Computed values

We ran revPBE+D3(BJ) on CuORb [I4/mmm] (started as I-4m2) and found that its cell volume per atom is 21 Å³/atom. Experimentally, CuORb (I4/mmm) has a volume of 22.04 Å³/atom (diffraction).
When Al2CoIr [P4/mmm] (+3.6% uniaxial strain along [001]) is calculated with CHGNet 0.3.0 (machine-learned potential), the cell volume per atom is 13 Å³/atom.
We ran rev-vdW-DF2 on MoSeTe [P-6m2] (+0.75% biaxial strain in the (0001) plane) and found that its cell volume per atom is 23 Å³/atom.
When CaSi2 [P4132] is calculated with PET-OMat-S (machine-learned potential), the cell volume per atom is 22 Å³/atom. Experimentally, CaSi2 (P-3m1) has a volume of 22.25 Å³/atom (diffraction).
We ran PBEsol on Al3C3La [P63/mmc] (+2.4% biaxial strain in the (0001) plane) and found that its cell volume per atom is 14 Å³/atom.
We ran r2SCAN on Co3Mn [Pm-3m] (remark: doubtful) and found that its cell volume per atom is 12 Å³/atom.
When GeO8SiTi2 [Imm2] (-2% biaxial strain in the (001) plane) is calculated with PBEsol, the cell volume per atom is 9 Å³/atom.
We ran PBEsol on N2NbTa [Cm] and found that its cell volume per atom is 13 Å³/atom.
We ran r2SCAN on rock-salt SnS [Fm-3m] and found that its cell volume per atom is 24 Å³/atom. Experiment gives it a volume of 24.39 Å³/atom (diffraction).
We ran GFN1-xTB (tight binding) on gamma-BrCu and found that its cell volume per atom is 25 Å³/atom. As measured, BrCu (F-43m) has a volume of 23.03 Å³/atom (diffraction).
When CsO7Pb2RbSn2 [P3] (+3% uniaxial strain along [1-100]) is calculated with PET-MAD-S 1.6 (machine-learned potential), the cell volume per atom is 22 Å³/atom.
We ran optB88-vdW on Ge3N8Si3 [Pm] and found that its cell volume per atom is 12 Å³/atom.
When B1 InN is calculated with MS2, the cell volume per atom is 13 Å³/atom. Experiment gives InN (P63mc) a volume of 15.39 Å³/atom (diffraction).
When CdZn4Se5 [R3m] (-1% biaxial strain in the (0001) plane) is calculated with Stillinger-Weber (force field), the cell volume per atom is 23 Å³/atom.
We ran PET-OMAD-S+D3(BJ) (machine-learned potential) on kochkarite (Bi4PbTe7) (+2.4% uniaxial strain along [11-20]) and found that its cell volume per atom is 32 Å³/atom.
We ran PBE on C2Si3Sn [I-4m2] and found that its cell volume per atom is 16 Å³/atom.
When t-O2Zr is calculated with LDA, the cell volume per atom is 11 Å³/atom. Measurements on it find a volume of 11.16 Å³/atom (diffraction).
When Ge3Sn [R3m] is calculated with PBE, the cell volume per atom is 27 Å³/atom.
We ran PET-OMAD-S+D3(BJ) (machine-learned potential) on C3Sn [P-4m2] (+0.8% uniaxial strain along [001]) and found that its cell volume per atom is 10 Å³/atom.
When YSc5N6 [Pmmm] (+0.8% biaxial strain in the (001) plane) is calculated with r2SCAN, the cell volume per atom is 12 Å³/atom.
We ran PBE+D3(BJ) on Se3TeW2 [Imm2] (-2.4% biaxial strain in the (010) plane) and found that its cell volume per atom is 20 Å³/atom.
When Pb3Se7Zr2 [I4/mmm] is calculated with PBEsol, the cell volume per atom is 28 Å³/atom.
When F4Hf2SSe [P4/mmm] is calculated with PBE, the cell volume per atom is 22 Å³/atom.
When Cu7Mo6 [R-3m] (+1% biaxial strain in the (0001) plane) is calculated with MACE-MPA-0 (machine-learned potential), the cell volume per atom is 14 Å³/atom.